First-principles data

SrMgAu (space group Pnma, No. 62) | PBE | volume 26.8 Å³/atom
Tl2CaO4 (space group Fd-3m, No. 227) | r²SCAN+rVV10 | volume 15.5 Å³/atom; vs experimental value: Tl2CaO4 (Cmcm): volume 13.72 Å³/atom (diffraction)
LaMnFeSi2 (space group I-4m2, No. 119) | r²SCAN | volume 17.5 Å³/atom
LiTl2CuTe2 (space group Pmn2_1, No. 31) | r²SCAN+rVV10 | volume 25.3 Å³/atom
Cu2AuGa (space group P4/nmm, No. 129) | r²SCAN | volume 13.8 Å³/atom
CsFe2As2 (space group I4/mmm, No. 139) | r²SCAN | volume 24.3 Å³/atom
LiBO2 (space group Aem2) | r²SCAN | volume 9.5 Å³/atom; vs experimental value: LiBO2 (P21/c): volume 9.26 Å³/atom (diffraction)
CaAlTaO5 (space group C2/c, No. 15) | HSE06 | volume 12.7 Å³/atom; vs experimental value: CaAlTaO5 (P21/c): volume 12.47 Å³/atom (170 K, diffraction)
AgCdSi3As5 (space group P1, No. 1) | r²SCAN | volume 22.9 Å³/atom
LiMgPdSn-type FeCoRuSi | PBE | volume 12.1 Å³/atom
LiUCoIr5 (space group P4/mmm) | PBE | volume 14.6 Å³/atom
CaTa2N2 (space group R-3m, No. 166) | r²SCAN | volume 13.4 Å³/atom
CsPbZrF7 (space group Cmcm, No. 63) | r²SCAN | volume 19.1 Å³/atom
YCoH4 (space group Cmcm, No. 63) | PBEsol | volume 7.9 Å³/atom
monoclinic CaFeO3 | HSE06 | volume 10.6 Å³/atom
Eu2AlF7 (space group C2/m, No. 12) | PBE | volume 14.7 Å³/atom
Li5Cu9Al2Si4 (space group P-4m2) | r²SCAN | volume 12.0 Å³/atom
SiS2 (space group P21/c) | HSE06+D3 | volume 21.9 Å³/atom; vs experimental value: SiS2 (I-42d): volume 21.34 Å³/atom (diffraction)
Fe2Si (space group P-3m1, No. 164) | PBE | volume 10.8 Å³/atom
Zr6PbBi (space group C2, No. 5) | r²SCAN | volume 24.1 Å³/atom
Ca2BC2 (space group I4/mmm, No. 139) | r²SCAN | volume 15.4 Å³/atom
beta-BaZn2P2 | HSEsol | volume 20.7 Å³/atom; vs experimental value: volume 21.37 Å³/atom (diffraction)
α-quartz-type GaAsO4 | r²SCAN+rVV10 | volume 13.3 Å³/atom; vs experimental value: volume 13.63 Å³/atom (293 K, diffraction)
Fe2O3 (space group P3121) | PBE | volume 15.8 Å³/atom; vs experimental value: Fe2O3 (R-3c): volume 10.06 Å³/atom (diffraction)